First-principles data

Ag(NO₃)₂ (silver dinitrate) (space group C2/c); r2SCAN+rVV10; formation energy per atom -0.25 eV/atom
Ga₃Pt₅ (space group Cmmm); DFT (r2SCAN); average formation energy E_f for a vacancy set 0.02 eV
Al2SnO5 (space group Cmcm), interstitial Mg; the study of a defect (r2SCAN, against HSE06's band edges, with one trapped carrier's self-interaction removed); defect formation energy E_f (E_F at midgap, most favorable chemical potentials) 0.36 eV; energy to form the interstitial from its elemental reservoir at a mid-gap Fermi level -3.08 eV
DyP₂Pt₈ (001) (space group C2/m); RPBE; ΔE_C (RPBE) 2.76 eV
Al₂S₃ (dialuminum trisulfide) (space group R-3m); hybrid DFT (HSE06); calculated band-gap energy 1.98 eV [lab value: Al2S3 (wurtzite): band gap 4.1 eV (298 K)]
Ga₁₅Ge₈S₈Tl (space group C2); r2SCANh; calculated energy gap including spin-orbit interaction 1.51 eV; density ρ 4.84 g cm⁻³; formation energy with respect to competing phases 38 meV/atom
layered perovskite MoO₄Sr₂; hybrid DFT (HSE06); density ρ 5.65 g cm⁻³; formation energy with respect to competing phases 2 meV/atom
AsCdKO₄ (space group R-3); DFT (r2SCAN); formation energy per atom -1.63 eV/atom
O₈Ru₂Sr (space group R-3); DFT (r2SCAN); density ρ 3.97 g cm⁻³; formation energy with respect to competing phases 84 meV/atom; cohesive energy 4.66 eV/atom; DOS at the Fermi level 0.57 per eV per atom
CuIr (space group P4/nmm); DFT (r2SCAN); density ρ 16.40 g cm⁻³; formation energy with respect to competing phases 55 meV/atom; cohesive energy 5.44 eV/atom; DOS at the Fermi level 0.66 per eV per atom
B2 GaRh (space group Pm-3m); r2SCAN, from the Fermi surface; average Drude plasma frequency 5.32 eV
Mg2GeO4 (space group I4/mmm); DFT (r2SCAN); cell volume per atom 10.3 Å3/atom [lab value: Mg2GeO4 (Fd-3m): volume 10.01 Å³/atom (diffraction)]
S₂Tb₂Te (011) (space group Immm); HSE06, as a correction to r2SCAN+rVV10 (remark: 4f levels left out); HSE06 ionisation potential (IP) for the lowest-energy facet 6.04 eV; EA (HSE06) 3.55 eV
Fe₅IrSi₂ (space group P-4m2); OFR2; formation energy per atom -0.32 eV/atom
Ni₂₇Si₂₆Zn (space group Pm-3m); DFT (r2SCAN); total magnetic moment per atom 0.00 μB per atom
AlSb (space group F-43m), (110) surface; r2SCAN+rVV10; electron affinity χ from a semilocal functional 3.62 eV; ionization energy (IE) calculated with a semilocal XC functional 5.06 eV [lab value: electron affinity 3.65 eV (single crystal, (110) face, photoelectric threshold minus gap), ionisation energy 5.22 eV ((110) face)]